Calculated properties

compound & symmetry & theory & G$_{H}$ [GPa] & E$_{Hill}$ [GPa] & C11 [GPa] & C12 [GPa] & C13 [GPa] & C33 [GPa] & observed \\
\hline
wurtzite HgTe & P63mc & Stillinger-Weber (force field) & 14.44 & 38.89 & 62.66 & 33.64 & 30.60 & 65.70 & HgTe (F-43m): shear modulus 14.7 GPa, Young's modulus 39.4 GPa (290 K, Hill average from single-crystal stiffnesses) \\